Calculated properties

* MnV2Te4 (C2/m): hybrid DFT (HSE06) computed band gap 0.00 eV
* Li2CuRhO4 (P2/m): DFT (r2SCAN) computed band gap 0.00 eV
* USe2Br (Cmcm): hybrid DFT (HSE06) computed band gap 0.00 eV
* VOF3 (Pna21): hybrid DFT (HSE06) computed band gap 5.11 eV
* Cs8Ta6O19 (I4/m): hybrid DFT (HSE06) computed band gap 5.03 eV
* Pb2Mn2O5 (Pnma): hybrid DFT (HSE06) computed band gap 1.74 eV
* Hf (Im-3m): DFT (r2SCAN) computed band gap 0.00 eV; vs observed: Hf (hcp, P63/mmc): band gap = 0 eV (a metal, no gap)
* Y6Sb2AsTe3 (C2/m): r2SCAN+rVV10 computed band gap 0.00 eV
* CoAuSnSe3 (Cmcm): hybrid DFT (HSE06) computed band gap 0.00 eV
* La8Ge3PTe4 (R-3m): r2SCAN+rVV10 computed band gap 0.00 eV
* SbPoBr (P3m1): hybrid DFT (HSE06) computed band gap 0.65 eV
* Ce3SiCl3 (Pm-3m): r2SCAN+rVV10 computed band gap 0.00 eV
* CdHfTeO6 (P-31c): hybrid DFT (HSE06) computed band gap 3.94 eV
* MoSeS (P-3m1): hybrid DFT (HSE06) computed band gap 1.29 eV; vs observed: MoSeS (P3m1): optical gap = 1.68 eV (film, 1 layer, photoluminescence)
* Y10Si3Se7 (C2/m): hybrid DFT (HSE06) computed band gap 0.00 eV
* KSmPdO3 (C2/m): GW (G0W0@r2SCAN) (remark: 4f levels left out) computed band gap 2.43 eV